SrAlGe (P-6m2): calculated and measured properties

Lattice constant a
- experiment: 4.294 Å (X-ray diffraction)
- experiment: 4.304 Å (experimental lattice constant quoted from Evans et al.)
- experiment: 4.294 Å (single crystal, 160 K, single-crystal X-ray diffraction)
- calculated, GGA-PBE: 4.33 Å
- calculated, GGA-PBEsol: 4.287 Å
- calculated, r²SCAN: 4.297 Å